Simulation summary

We ran DFT (PBEsol) on Zn2TiSe4 (I-42m) (remark: without LO-TO splitting) and found that its highest optical phonon frequency at Γ is 331 1/cm.
We ran DFT (PBEsol) on Ti3Pt (Pm-3m) and found that its volume per atom is 15.7 Å³/atom. When Ti3Pt (Pm-3n) is measured, the volume is 15.91 Å³/atom (diffraction).
We ran DFT (PBEsol) on MgAuSb (F-43m) (-1% biaxial strain in the (001) plane) and found that its theoretical band-gap energy is 0.00 eV.
We ran DFT (PBEsol) on NaMgAsO4 (I-4) and found that its electron band mass is 0.48 m0.
We ran HISS on Ni2AuZn (P4/mmm, No. 123) (remark: doubtful: the cell isn't fully relaxed) and found that its magnetic moment per atom is 0.50 Bohr magnetons per atom.
When ZrHf4Co (P4/mmm, No. 123) (-1.2% uniaxial strain along [001]) is calculated with DFT-LDA, the theoretical band-gap energy is 0.00 eV.
We ran MS0 on Ti2Cu2Co2ZnAl (P-4m2) (remark: doubtful: it includes the strain energy of another functional's geometry) and found that its E_form is -0.34 eV atom⁻¹.
When C2H6Hg (P21/c, No. 14) is calculated with HSE06+BSE, the Eb^exc of the direct-exciton ground state is 1.398 eV, the optical gap (lowest bright exciton) is 4.499 eV and the n at 589 nm including e–h interaction is 1.915.
When NiSi (Pmmn, No. 59) (+2.25% shear strain between [001] and [010]) is calculated with DFT-LDA, the reflectance R at λ = 589 nm is 53.05 %, the refractive index at 589 nm is 3.445, the k at 589 nm is 3.098, the refractive index at 193 nm is 1.760 and the k at 193 nm is 2.741. In the lab, NiSi (Pnma) shows a refractive index of 2.039 (at 400 nm, polycrystalline film).
When ZrMoWO8 (Cm) (-0.75% uniaxial strain along [010]) is calculated with DFT (PBEsol), the strain-induced change in total energy is 0.189 meV/atom and the uniaxial stress (+ tensile, − compressive) is -0.651 GPa.
We ran DFT (PBEsol) on Pd3Cu4 (Immm, No. 71) (on the lattice of Pd3Au4) and found that its mean distance to the closest neighbouring atom is 2.790 Å and its avg. NN distance at the Cu site (12 neighbors) is 2.818 Å.
When LuZrSi2 (Amm2, No. 38) is calculated with PET-OMat-S (machine-learned potential), the modulus of rigidity (Hill average) is 72.74 GPa, the E_Hill is 180.7 GPa, the isotropic Poisson ratio (VRH) is 0.242, the polycrystalline P-wave velocity is 5.494 km s⁻¹, the speed of sound (shear waves, polycrystal) is 3.204 km s⁻¹ and the elastic Debye temperature θD is 397.3 K.
When PbSiGe2 (Pmm2, No. 25) is calculated with LAK, the density of electronic states g(E) within roughly 0.2 eV on either side of the Fermi level is 0.041 states/eV per atom.
We ran rev-vdW-DF2 on Sn3MoSe2Te6 (P3m1, No. 156) and found that its E_form is -0.05 eV atom⁻¹.
When rock-salt TaC is calculated with HSE06 hybrid DFT, the K0 is 353 GPa. Experiment gives it a bulk modulus of 330 GPa (298 K, isothermal).
When C6H4N2O4 (P21/c) (at 4.5 GPa) is calculated with rVV10, the theoretical band-gap energy is 1.87 eV.
When CdIn2HfO6 (P-6m2, No. 187) is calculated with SevenNet-0 (machine-learned potential), the volume per atom is 14.1 Å³/atom.
When FeCo8 (I4/mmm) (+1.6% uniaxial strain along [100]) is calculated with r2SCAN meta-GGA, the density of electronic states g(E) within roughly 0.2 eV on either side of the Fermi level is 0.692 states/eV per atom, the spin polarization near the Fermi level is -64.43 % and the highest spin magnetic moment among all atomic sites is 2.825 Bohr magnetons.
When Ba2HfZrF12 (C222, No. 21) (+1% biaxial strain in the (100) plane) is calculated with HSE06 hybrid DFT, the volume per atom is 15.2 Å³/atom.
When CrCo6Sn (P4/mmm, No. 123) is calculated with PET-OMat-S (machine-learned potential), the K0 is 158 GPa.
When BaSi2 (P4332, No. 212) is calculated with HSE06 hybrid DFT, the theoretical band-gap energy is 0.38 eV. Experimentally, BaSi2 (phase not stated) has a band gap of 1.3 eV (indirect, approximate).
When ZrNiZnSi2 (I-4m2) is calculated with AM05, the density of electronic states g(E) within roughly 0.2 eV on either side of the Fermi level is 0.259 states/eV per atom.
When CuSnBi2 (I-42d, No. 122) is calculated with PET-OMAD-S (machine-learned potential) (remark: without LO-TO splitting), the highest optical phonon frequency at Γ is 194 1/cm.
When C8H10N2O3 (Cc, No. 9) (at 4 GPa) is calculated with rVV10 (remark: without LO-TO splitting), the highest optical phonon frequency at Γ is 3239 1/cm.